IrCoGa₂ (110) [P4/mmm], 8.3 Å thick film by DFT (LDA) => total magnetic moment per atom 0.00 μB/atom
IrPtGe₄ [I4₁/amd] by DFT-PBEsol => heat of formation -0.33 eV/atom
herzenbergite (SnS), beryllium substituting for tin (Be_{Sn}), 1 out of 16 by AM05 => calculated width of the largest electronic gap close to E_F 0.985 eV, calculated ε(lowest unoccupied) − ε(highest occupied) 0.985 eV [experiment: undoped SnS (Pnma): band gap 1.01 eV (powder, diffuse reflectance spectroscopy)]
Ti₄VO₈ [C2/m], neutral titanium vacancy (Vac_{Ti}) (site 1 of 3), calculated in a cell of 26 atoms by r2SCAN+rVV10 (remark: doubtful) => cell spin magnetic moment 3.947 μB
Ti2PtAgAl2 [P-6m2] by r2SCAN+SOC (remark: doubtful: it includes the strain energy of another functional's geometry) => heat of formation -0.57 eV/atom
Li₂HgSiSe₄ (100) [I4̄2m], 11.4 Å thick film by EV93 => CBM depth below vacuum 3.27 eV
Ru2GeSi [P21] by DFT-PBEsol => heat of formation -0.49 eV/atom
YZr₃ (0001) [P6₃/mmc], 7.8 Å thick film by vdW-DF2 (remark: doubtful: it includes the strain energy of another functional's geometry) => surface formation energy 1.40 J/m^2
Hf₃N₄ (001) [C2/m], 10.8 Å thick film by HSEsol => calculated minimum direct energy gap 2.954 eV [experiment: bulk Hf3N4 (I-43d): band gap 2.05 eV (soft X-ray absorption and emission spectroscopy)]
Cs₂GeF₂Cl₄ [I4/mmm], gallium substituting for germanium (Ga_{Ge}), 1 out of 4 by DD-PBE0 (remark: doubtful) => cell spin magnetic moment 1 μB
Cd₄Hg₃S₆Se [R3m], neutral sulfur vacancy (V_{S}) (site 6 of 6), calculated in a cell of 42 atoms by r2SCAN+D3(BJ) => cell spin magnetic moment 0.000 μB, largest local spin magnetic moment μ_spin 0.000 μB
BaTiO3 [Amm2], Lu substituting for Ba, 25% Lu by DFT-r2SCAN (remark: doubtful: the result may have an error that comes from the set-up or the analysis) => mean dopant-site bond length (CN = 12) 2.755 angstrom
BaLaSi₂ [Cmcm] by DFT-HSE06 => calculated VBM–CBM gap 0.00 eV
BaSrIn₂I₆ [R3] by SevenNet-l3i5 (machine-learned potential) => single-crystal elastic constant C44 3.22 GPa, highest Γ-point phonon frequency of the simulation cell 103.9 cm^-1, polycrystalline Poisson's ratio ν (Hill average) 0.351, polycrystalline P-wave velocity 1.491 km s⁻¹, aggregate shear-wave velocity V_S 0.714 km s⁻¹, θ_D^el 63.98 K
HfZrCo₂Ni₂In₂ [P4̄m2] by DFT-HSE06 => total magnetic moment per atom 0.50 μB/atom
W₅Mo₄ [I4/mmm] by DFT-r2SCAN => average volume per atom 15.8 Å³ per atom